Computed values

r²SCAN+rVV10 gives Rb₂CrSe₂ (space group Immm) a mean atomic volume of 30.0 Å³/atom.

r²SCAN+rVV10 gives Mg₃Pt₂ (space group P6/mmm) a mean atomic volume of 28.1 Å³/atom.

r²SCAN predicts that A15 Mo₃Al has a mean atomic volume of 15.2 Å³/atom.

r²SCAN predicts that Y₂H₅ (space group P4/mmm) has a mean atomic volume of 9.9 Å³/atom.

r²SCAN+rVV10 predicts that Cs2Ni3S4 (space group P63/mmc) has a mean atomic volume of 24.3 Å³/atom.

r²SCAN gives Si₆XeO₁₂ (space group R3̄) a mean atomic volume of 17.1 Å³/atom.

r²SCAN+rVV10 gives CaInCl₃ (space group R3̄) a mean atomic volume of 31.2 Å³/atom.

Measurements on SrI2 (Pnma) find a volume of 42.38 Å³/atom (diffraction). r²SCAN+rVV10 gives SrI2 (space group Pnma) a mean atomic volume of 45.9 Å³/atom.

r²SCAN+rVV10 predicts that BaCaAs2O7 (space group P-1) has a mean atomic volume of 14.8 Å³/atom.

r²SCAN predicts that CaWN₃ (space group C2/m) has a mean atomic volume of 14.5 Å³/atom.

optB86b-vdW predicts that GaGeSe (space group R3̄m) has a mean atomic volume of 24.6 Å³/atom.

r²SCAN predicts that LaH₃ (space group Fm3̄m) has a mean atomic volume of 10.8 Å³/atom.

Experimentally, TiPd3 (Pm-3m) has a volume of 13.94 Å³/atom (diffraction). r²SCAN gives TiPd₃ (space group I4/mmm) a mean atomic volume of 14.8 Å³/atom.

r²SCAN predicts that double perovskite Cs2AgAsCl6 (space group Fm-3m) has a mean atomic volume of 28.4 Å³/atom.

r²SCAN gives FeCoGaSi (space group F4̄3m) a mean atomic volume of 11.0 Å³/atom.

When Na4Al3Si3O12Cl (P-43n) is measured, the volume is 15.20 Å³/atom (diffraction). r²SCAN predicts that Na₄Al₃Si₃O₁₂Cl (space group P6₃) has a mean atomic volume of 16.6 Å³/atom.